First-principles data

Within HSE06, Nd2Zr2O7 (Fd-3m) is found to have a length of lattice vector a of 10.685 Å. In experiments on it, a = 10.661 Å (pyrochlore).

Within PBEsol, chalcopyrite lithium indium telluride is found to have an E_form of -0.58 eV atom⁻¹.

manganese germanium diarsenide (I4̄2d) was studied in PBE+U, where its average volume per atom equals 25.0 Å^3/atom.

Within B3LYP, ytterbium titanate (Fd3̄m) is found to have a C33 of 367 GPa, a C44 of 98.8 GPa and a C66 of 98.8 GPa.

titanium trisulfide (P2₁/m) was studied in vdW-DF-cx, where its E_form equals -1.10 eV atom⁻¹.

Ru2MnGe (Fm-3m) was studied in PBE0, where its spin moment per Mn atom equals 3.78 Bohr magnetons. In the lab, it shows an ordered moment of 3.8 μB (for Mn, neutron diffraction).

Within vdW-DF-cx, Ni3Sn4 (C2/m) is found to have a length of lattice vector a of 12.136 Å, a b-axis lattice constant of 4.041 Å, a lattice constant c of 5.207 Å and a β angle of 105.26 deg. Experiment gives it a = 12.214, b = 4.06, c = 5.219 Å (diffraction, on the paper's own axes).

Within r2SCAN+rVV10, corrected for spin-orbit coupling, B19 MoPt is found to have an E_form of -0.35 eV atom⁻¹.